With DFT-r2SCAN, we obtain for TlTeS [#1] (+2.25% (001) biaxial strain) a length of lattice vector a of 4.696 Å, a lattice parameter b of 7.025 Å, a lattice constant c of 6.908 Å, a D_calc of 6.176 g/cc, a nearest-neighbor distance averaged over all atoms of 2.676 Å and a shortest Te–X distance (X in the first shell) of 2.384 Å.

Calculations on NbCu2 [I4/mmm] with DFT-r2SCAN yield a length of lattice vector a of 2.718 Å, a lattice constant c of 11.12 Å, a D_calc of 8.897 g/cc and a nearest-neighbor distance averaged over all atoms of 2.567 Å.

Calculations on cadmium diarsenide (CdAs2) [#98] (+1.6% strain applied along the [001] axis) with DFT-HSE06 yield a length of lattice vector a of 8.015 Å, a lattice constant c of 4.783 Å, a D_calc of 5.669 g/cc, a nearest-neighbor distance averaged over all atoms of 2.537 Å, a shortest Cd–X distance (X in the first shell) of 2.736 Å and a maximum first-shell bond length around cadmium of 2.736 Å. In experiments on unstrained CdAs2 (I4122), a = 7.954, c = 4.678 Å. In experiments on unstrained CdAs2 (tetragonal, I4122), the density is 5.8 g/cm³.

Calculations on YSeI [#59] (-2% (001) biaxial strain) with HSE06+D3 yield a length of lattice vector a of 4.141 Å, a lattice parameter b of 5.500 Å, a lattice constant c of 9.444 Å, a D_calc of 4.552 g/cc, a nearest-neighbor distance averaged over all atoms of 2.860 Å and a shortest I–X distance (X in the first shell) of 3.016 Å.